DFT results

GGA-PBEsol run on Mg5HgSTe2Se3 [#8], (100) in-plane biaxial strain of +1.2% finished: cell volume per atom = 28 A^3/atom
GGA-PBE run on ZrHfMo4N6 [P-3m1] finished: density of states within about 0.4 eV of the Fermi energy = 0.350 states/eV per atom
GGA-PBEsol run on ordered Cd0.75Zn0.25S [#65] finished: lattice parameter along the a axis = 7.565 Å, lattice constant b = 10.62 Å, c = 3.788 Å, mass density = 5.795 g cm⁻³, mean NN distance = 2.540 Å
PBE+D3(BJ) run on 1T-TaS2 finished: cell volume per atom = 18 A^3/atom; vs observed: TaS2 (Fmm2): volume = 35.06 Å³/atom (diffraction)
PW91 run on baddeleyite-type TiO2, sheared by +4.5% between the [001] and [010] axes finished: calculated VBM–CBM gap = 2.3 eV; vs observed: unstrained TiO2 (phase not stated): band gap = 3.0 eV (298 K)
GGA-PBE run on GaB2N2P [P3m1], on the lattice of AlB2N2P finished: me* = 0.43 m₀
PET-MAD-S 1.6 (machine-learned potential) run on LiNbS3 [#161] (remark: doubtful: the cell is unstable against strain in DFT) finished: C11 = 81.66 GPa, C12 = 25.62 GPa, C13 = 27.57 GPa, C33 = 87.76 GPa, C44 = -1.36 GPa
GGA-PBEsol run on SnHgSeTe [#25] finished: minimum optical phonon frequency ω_min at the Γ point (imaginary modes negative) = 31.90 1/cm